Ba4Fe2S4I5 (I4/m): calculated and measured properties

Volume: calculated: PBE 33.09 Å³/atom; r²SCAN+rVV10 32.44 Å³/atom; r2SCAN 33.37 Å³/atom | expt.: 32.34 Å³/atom (153 K, diffraction)